Computed values

Ga5Sb3Se3 [Pmm2]; BEEF-vdW; volume per atom: 29.9 Å3/atom
V3WS4Se2Te2 [P3m1]; r²SCAN+D3(BJ); formation energy: -0.78 eV/atom
Ta6Te [C2/c]; r2SCAN; volume per atom: 19.7 Å3/atom
CuGaO2 [R-3m], on the lattice of AuCuO2; rVV10; theoretical energy gap: 0.00 eV; vs measured: unstrained CuGaO2 (phase not stated): optical gap 3.6 eV (direct absorption edge, at F and L points)
MoWPt4 [C2/m], -1.6% biaxial strain in the (100) plane; EAM (force field); E_strained − E_unstrained: 6.865 meV/atom; mean in-plane stress (negative in compression): -4.571 GPa
GaAl2P3 [Cc], +2% uniaxial strain along [100]; DD-PBE0; theoretical energy gap: 2.11 eV
wurtzite magnesium sulfide [P63mc]; HSE12s; theoretical energy gap: 4.61 eV
AlFeSi2 [Cmcm]; PET-OMat-S (machine-learned potential); lowest zone-center optical phonon frequency (negative if imaginary): 165.2 cm-1
MgPd4Cu4 [I4/mmm]; r2SCAN; average DOS within approximately ±0.2 eV of the Fermi level: 0.327 states/eV per atom
Pd2HfSe6 [C2/m]; r²SCAN+rVV10; a: 12.22 Å; lattice parameter b: 3.709 Å; cell parameter along the c axis: 10.34 Å; volumetric mass density: 6.883 g cm⁻³; average nearest-neighbor distance: 2.529 Å; lattice angle β of the conventional cell: 117.0 degrees
AsTe [Fm-3m]; OFR2; volume per atom: 25.1 Å3/atom
Ag3RhBa4 [R-3m]; HSE06; average DOS within approximately ±0.2 eV of the Fermi level: 0.521 states/eV per atom; G_VRH: 8.62 GPa; Young's modulus (Voigt–Reuss–Hill average): 23.24 GPa; second-order elastic constant C11: 33.31 GPa; second-order elastic constant C12: 22.28 GPa; second-order elastic constant C13: 17.86 GPa
ZnMn2Hf2 [Immm]; SevenNet-l3i5 (machine-learned potential) (remark: doubtful: it relaxed to a cell whose proportions differ from the given one's by over 8%); G_VRH: 41.23 GPa; Young's modulus (Voigt–Reuss–Hill average): 114.4 GPa; Poisson's ratio from the Hill-averaged bulk and shear moduli: 0.388; longitudinal acoustic velocity (polycrystalline average): 4.489 km s⁻¹; polycrystalline transverse sound velocity: 1.922 km s⁻¹; Debye temperature ΘD from the average sound velocity: 257.5 K
epsilon-iron, +1% uniaxial strain along [1-100]; HSEsol; volume per atom: 9.4 Å3/atom; vs measured: unstrained Fe (Im-3m): volume 11.64 Å³/atom (10 K, diffraction)
Cd2AgSc [Fm-3m]; r2SCAN; lowest zone-center optical phonon frequency (negative if imaginary): 105.8 cm-1
VZnInF6 [P312], spins ferromagnetic; TM; largest local magnetic moment (spin contribution): 1.873 Bohr magnetons